Simulation summary

According to DFT (PBEsol), InAsS (P21/m) (+1.6% uniaxial strain along [100]) has a calculated band gap of 0.00 eV.
According to DD-r2SCANH, CsH₂I (Pmmn) has a calculated band gap of 7.12 eV.
According to r2SCAN meta-GGA, calcium zinc phosphide (CaZn₂P) (Cm) (remark: doubtful) has a bulk modulus of 63 GPa.
According to r2SCAN+SOC, Tl2HSI (P4mm) has a volume of 29.8 Å³/atom.
According to PBEsol+DMFT, tin vanadium telluride (SnVTe₄) (P6̄m2) has a largest lasting moment of a d shell in the paramagnet of 0.851 μB, a largest instantaneous moment of a d shell of 2.022 μB and a mass enhancement of the quasiparticles of 1.536.
According to DFT (PBEsol), SbNbO₄ (P2₁/c) has a highest zone-centre vibration of the computed cell of 860.0 cm⁻¹.
At the PET-MAD-S 1.6 (machine-learned potential) level, ZnInF6 (R-3) shows a lowest optical phonon at the zone centre (negative if imaginary) of 126.5 cm⁻¹.
At the r2SCAN+D3(BJ) level, SOBr₂ (P2₁/m) shows a lattice constant a of 4.230 Å, a lattice constant b of 11.65 Å, a lattice constant c of 4.375 Å, a density of 3.217 g/cm³, a mean distance to the nearest neighbour of 1.872 Å and a β of the conventional cell of 95.60 °.
At the PET-OMAD-S (machine-learned potential) level, Ta4Au (Fmmm) shows a shear modulus (Hill average) of 46.05 GPa, a Young's modulus (Hill average) of 127.7 GPa, a Poisson's ratio (Hill average) of 0.386, a longitudinal speed of sound in a polycrystal of 3.759 km/s, a transverse speed of sound in a polycrystal of 1.620 km/s and an elastic Debye temperature of 210.2 K.
According to DFT (PBEsol), K₂GeH₆ (P3̄m1) has an elastic Debye temperature of 356.8 K.
According to DFT (PBEsol), hafnium selenide (Hf₅Se) (C2/m) (on the lattice of Hf5Te) has a lowest optical phonon at the zone centre (negative if imaginary) of 49.71 cm⁻¹.
According to DFT (PBEsol), sodium cadmium phosphide (NaCdP) (P6̄m2) has a density of states within about 0.2 eV of the Fermi level of 0.040 states/eV per atom, a shear modulus (Hill average) of 10.83 GPa, a Young's modulus (Hill average) of 29.60 GPa, an elastic constant C11 of 106.5 GPa, an elastic constant C12 of 68.38 GPa and an elastic constant C13 of 4.54 GPa.
According to r2SCAN meta-GGA, fluorite-type CoSi2 (Fm-3m) has an electron-phonon coupling constant λ of 0.388 and an electrons' mean free path at 300 K of 11.07 nm.
In the lab, SrPbTi2O6 (alloy, P4mm) shows a static permittivity of 813 (298 K, dielectric measurement at 100 Hz). According to DFT (PBEsol), strontium lead titanium oxide (SrPbTi₂O₆) (Pmm2) (remark: doubtful: two programs disagree under PBEsol) has a static dielectric constant of 147.2.
According to r2SCAN meta-GGA, SrZnS2O8 (P-3m1) has a lowest optical phonon at the zone centre (negative if imaginary) of -91.54 cm⁻¹.
At the MACE-MPA-0 (machine-learned potential) level, strontium platinum oxide (Sr₂PtO₄) (Cmmm) (remark: without LO-TO splitting) shows a highest zone-center phonon frequency of 495 cm-1.
At the DFT (PBEsol) level, the Ag-Al compound Ag₂Al (Cmc2₁) shows a density of states within about 0.2 eV of the Fermi level of 0.292 states/eV per atom.
At the DFT (PBEsol) level, Ba2La2NaAgS6 (Amm2) shows a static dielectric constant of 16.7.
According to HSE06 hybrid DFT, Sc₂SiO₂ (I4/mmm) has a density of states within about 0.4 eV of the Fermi level of 0.160 states/eV per atom.
At the rVV10 level, SnAs (C2/m) shows a formation energy of -0.05 eV/atom.
At the rev-vdW-DF2 level, ZrSnSeTe₃ (P3m1) shows a density of states within about 0.2 eV of the Fermi level of 0.611 states/eV per atom.
According to DFT (PBEsol), Hf2TaCN2 (I4/mmm) has a density of states within about 0.2 eV of the Fermi level of 0.263 states/eV per atom, a Drude plasma energy (mean over directions) of 7.323 eV, a Drude plasma energy (in the basal plane) of 8.484 eV, a Drude plasma energy (along c) of 4.113 eV, a resistivity times mean free path, ρλ (mean over directions) of 8.725 10⁻¹⁶ Ω m² and a resistivity times mean free path, ρλ (in the basal plane) of 6.710 10⁻¹⁶ Ω m².
According to r2SCAN+D3(BJ)-ATM, Mg2Hg2ZnS5 (Cm) (remark: doubtful) has a hole mass (harmonic mean over directions) of 0.482 m_e.
According to r2SCAN meta-GGA, CaAs₂N₄ (Cc) has a mean distance from As to its 4 nearest neighbours of 1.797 Å.
At the r2SCAN meta-GGA level, the Sc-Li-Al compound Sc₃LiAl₂ (P4/mmm) shows a volume of 20.0 Å³/atom.
According to DFT-LDA, ordered MgS₀.₂₅Se₀.₂₅Te₀.₅ (P3m1) has a formation energy of -1.07 eV/atom.
At the PBEsol+SOC level, orthorhombic copper germanate (-1.5% uniaxial strain along [010]) (remark: not the ground state) shows a net magnetic moment of 0.20 μB/atom.
At the DFT (PBEsol) level, ordered Cd₀.₅Zn₀.₅Sn₀.₅Ge₀.₅O₂ (Pm) (+1.5% shear strain between [010] and [001]) (remark: doubtful) shows a static dielectric constant of 22.5.
According to HISS, strontium ruthenium lead oxide (SrRuPb₂O₆) (R3̄) has a volume of 14.5 Å³/atom.
At the DFT (PBEsol) level, vanadium monoselenide (VSe) (P6₃/mmc) (remark: not the ground state) shows a lowest optical phonon at the zone centre (negative if imaginary) of 143.3 cm⁻¹.
At the r2SCAN meta-GGA level, delafossite silver aluminate (R3̄m) shows a shear modulus (Hill average) of 64.54 GPa, a Young's modulus (Hill average) of 172.5 GPa, an elastic constant C11 of 321.8 GPa, an elastic constant C12 of 90.86 GPa, an elastic constant C13 of 67.18 GPa and an elastic constant C33 of 510.5 GPa.
At the r2SCAN meta-GGA level, the Li-Pt-Au compound LiPt₂Au₉ (P3̄m1) shows a density of 17.86 g/cm³, a mean distance to the nearest neighbour of 2.840 Å, a lattice constant a of 5.706 Å, a lattice constant c of 7.153 Å and a mean distance from the Pt site to its 12 nearest neighbours of 2.877 Å.